Calculated properties

In experiments on GaAs (F-43m) at ambient pressure, the highest zone-centre phonon is 269.1 cm⁻¹ (polycrystal, 295 K, micro-Raman). Calculations on zinc-blende GaAs (F-43m) (at 4 GPa) with GGA-PBEsol (remark: without LO-TO splitting) yield a highest phonon wavenumber at q = 0 (without LO–TO splitting) of 279 1/cm. Experiment gives unstrained SbIn (F-43m) a highest zone-centre phonon of 184.8 cm⁻¹. With r²SCAN, we obtain for SbIn (Pm-3m) (keeping the RhIn lattice) (remark: without LO-TO splitting) a highest phonon wavenumber at q = 0 (without LO–TO splitting) of 234 1/cm. With GGA-PBEsol, we obtain for KLiSe (P4/nmm) (-0.75% biaxial strain in the (110) plane) (remark: without LO-TO splitting) a highest phonon wavenumber at q = 0 (without LO–TO splitting) of 378 1/cm. Calculations on TiLi2Al (Fm-3m) with optB88-vdW (remark: without LO-TO splitting) yield a highest phonon wavenumber at q = 0 (without LO–TO splitting) of 457 1/cm. With GGA-PBEsol, we obtain for rock-salt SrTe (Fm-3m) (remark: without LO-TO splitting) a highest phonon wavenumber at q = 0 (without LO–TO splitting) of 119 1/cm. Calculations on In2AlP2As (I-4m2) with GFN1-xTB (tight binding) (remark: without LO-TO splitting) yield a highest phonon wavenumber at q = 0 (without LO–TO splitting) of 365 1/cm. With r²SCAN, we obtain for ZnIn2 (Fm-3m) (remark: without LO-TO splitting) a highest phonon wavenumber at q = 0 (without LO–TO splitting) of 137 1/cm. Calculations on NiTe (P63/mmc) (on the lattice of PdTe) with PET-OMat-S (machine-learned potential) (remark: without LO-TO splitting) yield a highest phonon wavenumber at q = 0 (without LO–TO splitting) of 99 1/cm. As measured, CeO2 (fluorite, Fm-3m) at ambient pressure has a highest zone-centre phonon of 465 cm⁻¹. Calculations on ceria (CeO2) (Fm-3m) (at a pressure of 10 GPa) with GGA-PBEsol (remark: without LO-TO splitting) yield a highest phonon wavenumber at q = 0 (without LO–TO splitting) of 467 1/cm. In experiments on MgO (Fm-3m), the highest zone-centre phonon is 396 cm⁻¹ (rocksalt, single crystal, 300 K, infrared spectroscopic ellipsometry). Calculations on periclase (MgO) with GGA-PBEsol (remark: without LO-TO splitting) yield a highest phonon wavenumber at q = 0 (without LO–TO splitting) of 386 1/cm. Calculations on Ba2RuTaO6 (Fm-3m) with GGA-PBEsol (remark: without LO-TO splitting) yield a highest phonon wavenumber at q = 0 (without LO–TO splitting) of 788 1/cm. With GGA-PBEsol, we obtain for TiWRuIr (P4mm) (remark: without LO-TO splitting) a highest phonon wavenumber at q = 0 (without LO–TO splitting) of 292 1/cm. Calculations on Li2MgPb (Fm-3m) with LDA (remark: without LO-TO splitting) yield a highest phonon wavenumber at q = 0 (without LO–TO splitting) of 323 1/cm. Experimentally, unstrained SiC (3C (zinc blende), F-43m) has a highest zone-centre phonon of 797.5 cm⁻¹ (292 K, FTIR reflectance). Calculations on 3C-SiC (F-43m) (-2.4% [110] uniaxial strain) with GGA-PBEsol (remark: without LO-TO splitting) yield a highest phonon wavenumber at q = 0 (without LO–TO splitting) of 811 1/cm. With GGA-PBEsol, we obtain for CuAl (P-6m2) (remark: without LO-TO splitting) a highest phonon wavenumber at q = 0 (without LO–TO splitting) of 317 1/cm. Calculations on half-Heusler ScAuSn (F-43m) (at 0.5 GPa) with GGA-PBEsol (remark: without LO-TO splitting) yield a highest phonon wavenumber at q = 0 (without LO–TO splitting) of 210 1/cm. With GGA-PBEsol, we obtain for Heusler ScPd2Al (Fm-3m) (remark: without LO-TO splitting) a highest phonon wavenumber at q = 0 (without LO–TO splitting) of 272 1/cm. With r²SCAN, we obtain for AlB2-type TiB2 (P6/mmm) (+2.4% uniaxial strain along [1-100], other dimensions held) (remark: without LO-TO splitting) a highest phonon wavenumber at q = 0 (without LO–TO splitting) of 867 1/cm. With GGA-PBEsol, we obtain for fluorite-type CoSi2 (remark: without LO-TO splitting) a highest phonon wavenumber at q = 0 (without LO–TO splitting) of 344 1/cm. With GGA-PBEsol, we obtain for ScInAlN3 (P3m1) (remark: without LO-TO splitting) a highest phonon wavenumber at q = 0 (without LO–TO splitting) of 663 1/cm. Measurements on SnS2 (P-3m1) find a highest zone-centre phonon of 339 cm⁻¹ (single crystal, room-temperature far-infrared reflectivity). With GGA-PBEsol, we obtain for SnS2 (I-42d) (remark: without LO-TO splitting) a highest phonon wavenumber at q = 0 (without LO–TO splitting) of 347 1/cm. Calculations on LiScS2 (R-3m) (at a pressure of 8 GPa) with GGA-PBEsol (remark: without LO-TO splitting) yield a highest phonon wavenumber at q = 0 (without LO–TO splitting) of 398 1/cm. Calculations on epsilon-TiH2 ([001], [110] shear strain component = +2.25%) with GGA-PBEsol (remark: without LO-TO splitting) yield a highest phonon wavenumber at q = 0 (without LO–TO splitting) of 1371 1/cm. With GGA-PBEsol, we obtain for L12 ScPt3 (Pm-3m) (+4.5% [001] uniaxial strain) (remark: without LO-TO splitting) a highest phonon wavenumber at q = 0 (without LO–TO splitting) of 231 1/cm. As measured, NaCl (Fm-3m) has a highest zone-centre phonon of 164 cm⁻¹ (film, far-infrared transmission). With LDA, we obtain for rock-salt NaCl (Fm-3m) (+0.75% biaxial strain in the (001) plane) (remark: without LO-TO splitting) a highest phonon wavenumber at q = 0 (without LO–TO splitting) of 200 1/cm. Calculations on HfTiWC2 (R3m) with MACE-MPA-0 (machine-learned potential) (remark: without LO-TO splitting) yield a highest phonon wavenumber at q = 0 (without LO–TO splitting) of 604 1/cm. Calculations on NiCu2 (Immm) with PET-OMAD-S (machine-learned potential) (remark: without LO-TO splitting) yield a highest phonon wavenumber at q = 0 (without LO–TO splitting) of 239 1/cm. Calculations on GaAl2AsSb2 (I-4m2) with GGA-PBEsol (remark: without LO-TO splitting) yield a highest phonon wavenumber at q = 0 (without LO–TO splitting) of 344 1/cm. Calculations on HfTiN (Pmn21) with PET-OMat-S (machine-learned potential) (remark: without LO-TO splitting) yield a highest phonon wavenumber at q = 0 (without LO–TO splitting) of 558 1/cm. In experiments on unstrained CaCN2 (R-3m), the highest zone-centre phonon is 2031 cm⁻¹ (powder, IR absorption). Calculations on CaCN2 (R-3m) (+0.75% biaxial strain parallel to (0001)) with PET-MAD-S 1.6 (machine-learned potential) (remark: without LO-TO splitting) yield a highest phonon wavenumber at q = 0 (without LO–TO splitting) of 1991 1/cm. With SevenNet-l3i5 (machine-learned potential), we obtain for IrPtNiAl3 (P4mm) (remark: without LO-TO splitting) a highest phonon wavenumber at q = 0 (without LO–TO splitting) of 385 1/cm. Calculations on B2 YAu (Pm-3m) with optB88-vdW (remark: without LO-TO splitting) yield a highest phonon wavenumber at q = 0 (without LO–TO splitting) of 101 1/cm.